DFT results

We ran PBEsol on Sc2YAlO6 [R3] (remark: doubtful) and found that its mean electron effective mass is 2.89 m_e.

We ran r2SCAN on ordered Ti₀.₅Zr₀.₅O₂ [R3̄m, no. 166] (remark: doubtful) and found that its mean electron effective mass is 2.19 m_e.

When Al₄Te₂SeS [Pm, no. 6] (ε_biax = +1% in the (100) plane, all other strains zero) is calculated with PBE, the mean electron effective mass is 0.61 m_e.

When HfO2 [C2/m] (+1.6% biaxial strain in the (100) plane) is calculated with GLLB-SC, the mean electron effective mass is 2.21 m_e.

We ran PBEsol on rutile-type CaBr2 [P42/mnm] (+2% uniaxial strain along [110]) and found that its mean electron effective mass is 0.73 m_e.

When HfZrGe₂Se₈ [P2, no. 3] is calculated with PBE, the mean electron effective mass is 0.27 m_e.

When Ba₃ZrTi₂O₉ [P4/mmm, no. 123] (+3% [110]/[001] shear strain) is calculated with r2SCAN, the mean electron effective mass is 0.71 m_e.

When ScInAlN₃ [P3m1, no. 156] (+3.6% [11̄00]/[0001] shear strain) is calculated with PBE, the mean electron effective mass is 0.48 m_e.

When YbMg₂SbBi [P3m1, no. 156] (uniaxially strained by -2.25% along [0001]) is calculated with PBE, the mean electron effective mass is 0.25 m_e.

We ran PBE+D3(BJ) on ordered AlSe₀.₈₇₅S₀.₁₂₅ [P3m1, no. 156] and found that its mean electron effective mass is 0.67 m_e.

We ran PBE+U on CuAuBrI [Pmm2] and found that its mean electron effective mass is 0.10 m_e.

When spinel tin nitride [Fd3̄m, no. 227] (pressure: 6 GPa) is calculated with PBEsol, the mean electron effective mass is 0.12 m_e.

We ran PBE on titanium orthosilicate (TiSiO₄) [P6̄m2, no. 187] (remark: doubtful) and found that its mean electron effective mass is 6.70 m_e.

When ordered Ge₀.₅Si₀.₅O₂ [C2/m, no. 12] (pressure: 6 GPa) is calculated with vdW-DF-cx, the mean electron effective mass is 0.39 m_e.

We ran PBEsol on lithium orthoantimonate (Li₃SbO₄) [I4/mmm, no. 139] and found that its mean electron effective mass is 0.58 m_e.

When hexagonal zinc sulfide (uniaxially strained by -3.6% along [112̄0]) is calculated with PBEsol, the mean electron effective mass is 0.17 m_e. In experiments on unstrained ZnS (P63mc), the electron mass is 0.28 m_e (experimental value quoted from Madelung's 1992 compilation).

We ran PBE on NaYbTe₂ [R3̄m, no. 166] and found that its mean electron effective mass is 0.45 m_e.

When ordered HfS₁.₅Se₀.₅ [P3m1, no. 156] (ε_biax = -1.5% in the (0001) plane) is calculated with PBE+D3(BJ) (remark: doubtful: the gap is so narrow that the bands may be inverted), the mean electron effective mass is 0.46 m_e.

When YGa₂Al₃N₆ [P3m1, no. 156] is calculated with PW91, the mean electron effective mass is 0.23 m_e.

When CsRbSnBr₂Cl₄ [I4̄m2, no. 119] (+4.5% [100]/[001] shear strain) is calculated with GLLB-SC, the mean electron effective mass is 0.67 m_e.

When Y₃GeN₃O₂ [Fmm2, no. 42] (ε_biax = +1.5% in the (001) plane) is calculated with PBEsol (remark: doubtful), the mean electron effective mass is 0.66 m_e.

When K₄ZnP₂ [C222₁, no. 20] (ε_biax = +3% in the (001) plane) is calculated with LDA, the mean electron effective mass is 0.24 m_e.

We ran PBE on ordered Sc₀.₅Al₀.₅N [Cm, no. 8] and found that its mean electron effective mass is 0.79 m_e.

When MgCdZnO₃ [P2₁, no. 4] (ε_biax = -1.5% in the (001) plane) is calculated with r2SCAN, the mean electron effective mass is 0.25 m_e.